Calculated properties

Ni8Ge5Si3 (Pm); DFT-PBE; volume per atom: 13.2 Å3/atom
AlW6SiC4 (P-6m2), uniaxially strained by +1% along [1-100]; MACE-MPA-0 (machine-learned potential); volume per atom: 12.0 Å3/atom
Pt2WSi3 (Pmc2_1); DFT-r2SCAN; volume per atom: 14.8 Å3/atom
Hf2SnBa3O9 (P4/mmm); MACE-MPA-0 (machine-learned potential); volume per atom: 14.8 Å3/atom
rock-salt LaSb, biaxially strained by +1% in the (001) plane; DFT-r2SCAN; volume per atom: 36.0 Å3/atom [experiment: unstrained LaSb (Fm-3m): volume 33.93 Å³/atom (diffraction)]
VTi3C2N2 (R-3m); PET-OMAD-S (machine-learned potential); volume per atom: 9.3 Å3/atom
SnHfSr2O6 (Fm-3m); DFT-PBE; volume per atom: 14.1 Å3/atom
luzonite-type AlGa3As4, under 6 GPa; DFT-PBE; volume per atom: 22.1 Å3/atom
LuH3O3 (P6_3), biaxially strained by +3% in the (11-20) plane; DFT-PBEsol; volume per atom: 8.3 Å3/atom
In2B5AlN8 (P3m1), biaxially strained by +2% in the (0001) plane; DFT-PBE; volume per atom: 9.0 Å3/atom
Pd3Co2Si10 (I4/mmm), biaxially strained by +1.6% in the (001) plane; DFT-r2SCAN; volume per atom: 14.5 Å3/atom
V2Ag4O7 (P-3m1); DFT-PBE; volume per atom: 17.3 Å3/atom
Al3Ga2 (C2/m), biaxially strained by -3.6% in the (001) plane; DFT-PBE; volume per atom: 17.0 Å3/atom
ZnMg2O3 (P-3m1); rigid-ion Morse (force field); volume per atom: 9.4 Å3/atom
Ni2Ge (P63/mmc); MACE-MPA-0 (machine-learned potential); volume per atom: 11.9 Å3/atom
NbHfSe4 (P2/m), under 2 GPa; PBE+D3(BJ); volume per atom: 21.3 Å3/atom